compound; symmetry; case; lab value; functional; remark; highest Γ-point phonon frequency [cm⁻¹]
InAl7N5AsP2; Pm; -2% uniaxial strain along [010]; -; PET-OMAD-S (machine-learned potential); without LO-TO splitting; 741
ordered Sc0.5Al0.5N; P4/nmm; at 4.5 GPa; -; HSE06; without LO-TO splitting; 828
BaAuZn3; I4mm; -; -; PET-MAD-S 1.6 (machine-learned potential); without LO-TO splitting; 159
HfRhP; F-43m; -; -; r²SCAN; without LO-TO splitting; 251
cubic InN; -; at 5 GPa; InN (F-43m): highest zone-centre phonon = 457 cm⁻¹ (film, Raman scattering); GGA-PBEsol; without LO-TO splitting; 476
Fe3Si; Fm-3m; -0.8% uniaxial strain along [001]; -; GGA-PBEsol; without LO-TO splitting; 351
Lu4SnC2Bi; P-6m2; cell parameters taken from Lu4SnC2Sb; -; r²SCAN; without LO-TO splitting; 507
IrRuCuAl; F-43m; -; -; MACE-MPA-0 (machine-learned potential); without LO-TO splitting; 283
Hf3C2; P-3m1; -; -; GGA-PBEsol; without LO-TO splitting; 598
GePb10C; P3m1; -; -; r²SCAN; without LO-TO splitting; 457
gamma-InSe; -; shear strain of +3.38% between the [1-100] and [11-20] directions; unstrained InSe (gamma (layered), R3m): highest zone-centre phonon = 227 cm⁻¹ (Raman); PET-OMat-S+D3(BJ) (machine-learned potential); without LO-TO splitting; 221
Fe2CoGe; P4/mmm; +1% biaxial strain in the (100) plane, other dimensions held; -; GGA-PBEsol; without LO-TO splitting; 281
BeZnSnSiP4; I-4; -; -; PET-MAD-S 1.6 (machine-learned potential); without LO-TO splitting; 529
RuAsTe; P21/c; shear strain of +5.4% between the [100] and [010] directions; -; BEEF-vdW; without LO-TO splitting; 289
La2Co2AlSi; P4mm; -; -; HSE06; without LO-TO splitting; 366
SnGe8C3; Pmm2; -; -; GGA-PBEsol; without LO-TO splitting; 708
RbLiMg3O4; Cm; -; -; HSE06; without LO-TO splitting; 634
Hg3SSe2; P3m1; at 4 GPa; -; r²SCAN; without LO-TO splitting; 290
Zn2Ge2P3Sb; C2; -; -; HSE06; without LO-TO splitting; 382
PbB2SnO6; R-3; -; -; GGA-PBEsol; without LO-TO splitting; 1216
β-NiMn; -; under uniaxial strain of +4.5% in the [001] direction; -; PET-OMat-S (machine-learned potential); without LO-TO splitting; 246
Ti7Au; P4/mmm; -; -; GGA-PBEsol; without LO-TO splitting; 244
RaSrSe2; R-3m; -; -; r²SCAN; without LO-TO splitting; 141
ordered ZnZr0.5Ti0.5; P4mm; -; -; PET-OMAD-S (machine-learned potential); without LO-TO splitting; 238
PdPtGe; P4/nmm; -; -; GGA-PBEsol; without LO-TO splitting; 282
SrAu2AgGe; Imm2; -; -; GGA-PBEsol; without LO-TO splitting; 208
Ti3GeO8; Pmmm; -; -; r²SCAN; without LO-TO splitting; 829
Ti4AlN2S; P-6m2; -; -; HSE12s; without LO-TO splitting; 600
Cu2Ga3; P-3m1; -; -; PET-OMAD-S (machine-learned potential); without LO-TO splitting; 220
KNaSr2Br6; R3; -; -; MACE-MPA-0+D3(BJ) (machine-learned potential); without LO-TO splitting; 150
Cd3Zn2SeTe4; R3m; -; -; Stillinger-Weber (force field); without LO-TO splitting; 267
Mn6SSe2Te3; Pm; cell parameters taken from Mg6SSe2Te3; -; r²SCAN; without LO-TO splitting; 263